Computed values

InGaAlP3 (Cm), at 4 GPa by GGA-PBE (remark: doubtful) → me* 0.35 m_e
CuInTe2 (I-42d) by PET-OMat-S (machine-learned potential) → average volume per atom 31.2 A^3/atom [experiment: volume 29.33 Å³/atom (diffraction)]
rock-salt AgI by PBE0 → computed smallest valence-to-conduction band gap at the same k-point 3.867 eV [experiment: AgI (P63mc): band gap 2.8 eV]
Cd2S3Zn (Imm2), 1.5 GPa by GGA-PBE → a-axis length 4.022 Å, length of lattice vector b 12.14 Å, lattice parameter c 5.750 Å, mass per unit volume 4.573 g/cc, average nearest-neighbor distance 2.411 Å, minimum distance from Zn to its nearest neighbors 2.338 Å